{"formula": "CsVOBrCl3", "sg": "No. 1", "case": "biaxial ε∥ = +2%, (100) plane", "xc": "DFT-PBEsol", "remark": "doubtful", "average high-frequency dielectric constant": 3.602, "orientationally averaged refractive index in the long-wavelength limit": 1.898}
{"formula": "RuB2", "sg": "No. 59", "case": "biaxial ε∥ = -0.5%, (100) plane", "xc": "vdW-DF3-opt1", "mean atomic volume [Å^3/atom]": 9, "expt.": "unstrained RuB2 (Pmmn): volume = 8.97 Å³/atom (diffraction)"}
{"formula": "CsCuClI", "sg": "No. 63", "xc": "BEEF-vdW", "calculated bandgap energy [eV]": 1.9}
{"formula": "YTi2Rh3", "sg": "P4/mmm", "case": "on the lattice of YHf2Rh3", "xc": "WC", "remark": "doubtful", "density of states within about 0.2 eV of the Fermi energy [states/eV per atom]": 0.849}
{"formula": "TiOsIrAl", "sg": "F-43m", "xc": "MGGAC", "orientationally averaged effective hole mass (harmonic average) [m0]": 0.257}
{"formula": "rock-salt PbSe", "sg": "Fm-3m", "case": "+2.4% biaxial strain in the (110) plane", "xc": "GFN1-xTB (tight binding)", "strain energy [meV/atom]": 15.70, "average of the two in-plane principal stresses (tension taken as positive) [GPa]": 3.917}
{"formula": "K2AlH5", "sg": "P4/mmm", "xc": "hybrid DFT (HSE06)", "E_form [eV atom⁻¹]": -0.3}
{"formula": "MoCu2Au2", "sg": "No. 164", "case": "lattice parameters set to MoPd2Au2 values", "xc": "LDA (VWN)", "density of states within about 0.2 eV of the Fermi energy [states/eV per atom]": 0.564}
{"formula": "AgZnAlS3", "sg": "No. 8", "case": "lattice parameters set to AgZnGaS3 values", "xc": "sX-LDA", "calculated min. direct gap [eV]": 2.166}
{"formula": "VWN", "sg": "No. 74", "xc": "PET-MAD-S 1.6 (machine-learned potential)", "K0 [GPa]": 270}
{"formula": "Lu2S3", "sg": "Pnma", "case": "on the lattice of Sb2S3", "xc": "DSH", "calculated bandgap energy [eV]": 3.1, "expt.": "unstrained Lu2S3 (corundum, R-3c): band gap = 3.18 eV"}
{"formula": "TaNbWMo", "sg": "No. 216", "xc": "DFT-PBEsol", "intrinsic resistivity at 300 K [μΩ cm]": 4}
{"formula": "TiMoNiAl", "sg": "No. 216", "xc": "PET-OMat-S (machine-learned potential)", "softest optical mode frequency at q = 0 (negative if unstable) [1/cm]": 178.1}
{"formula": "KNa3SiCN4", "sg": "No. 8", "xc": "DFT (r2SCAN)", "crystallographic density Dx [g cm⁻³]": 2.142, "⟨dNN⟩ [angstrom]": 1.843, "lattice parameter along the a axis [angstrom]": 11.59, "lattice parameter b [angstrom]": 5.166, "unit cell dimension c [angstrom]": 5.303, "∠(a, c) of the conventional cell [°]": 94.38}
{"formula": "β-SrGeP2O8", "case": "-0.5% uniaxial deformation along [010]", "xc": "DFT (r2SCAN)", "strain energy [meV/atom]": 0.227, "uniaxial stress σ (positive in tension) [GPa]": -1.193}
{"formula": "Ga4AlP2BiSb2", "sg": "No. 8", "xc": "TPSS", "calculated bandgap energy [eV]": 0.2}
{"formula": "NbTiSi", "sg": "No. 139", "xc": "HSE03", "calculated bandgap energy [eV]": 0.0}
{"formula": "ZrSeTe", "sg": "No. 12", "xc": "r2SCAN+rVV10", "mean atomic volume [Å^3/atom]": 29}
{"formula": "NbMo5", "sg": "No. 65", "case": "lattice parameters set to VMo5 values", "xc": "r2SCAN+SOC", "density of states within about 0.2 eV of the Fermi energy [states/eV per atom]": 0.477}
{"formula": "KScPo2", "sg": "No. 194", "xc": "DFT-PBEsol", "calculated bandgap energy [eV]": 0.5}
{"formula": "TlGeSbCl6", "sg": "No. 149", "case": "lattice parameters set to TlGeSbBr6 values", "xc": "DFT-PBEsol", "softest optical mode frequency at q = 0 (negative if unstable) [1/cm]": -112.4, "average high-frequency dielectric constant": 3.822, "orientationally averaged refractive index in the long-wavelength limit": 1.955}
{"formula": "Na2Al2P2S", "sg": "No. 12", "xc": "DFT (r2SCAN)", "average lattice thermal conductivity at 300 K [W/(m·K)]": 2.230, "κl,avg (300 K, no isotope scattering) [W/(m·K)]": 2.232}
{"formula": "VCu2Zn", "sg": "No. 123", "xc": "DFT (r2SCAN)", "ρab (phonon-limited, 300 K) [μΩ cm]": 13.65, "phonon-limited electrical resistivity ρc at 300 K [μΩ cm]": 25.66, "total EPC strength λ": 0.650, "electronic mean free path at T = 300 K [nm]": 5.897}
{"formula": "BaSrCa2As2O", "sg": "No. 107", "xc": "hybrid DFT (HSE06)", "remark": "doubtful: two programs disagree under PBEsol; without LO-TO splitting", "highest-frequency Γ mode without LO–TO splitting [1/cm]": 343}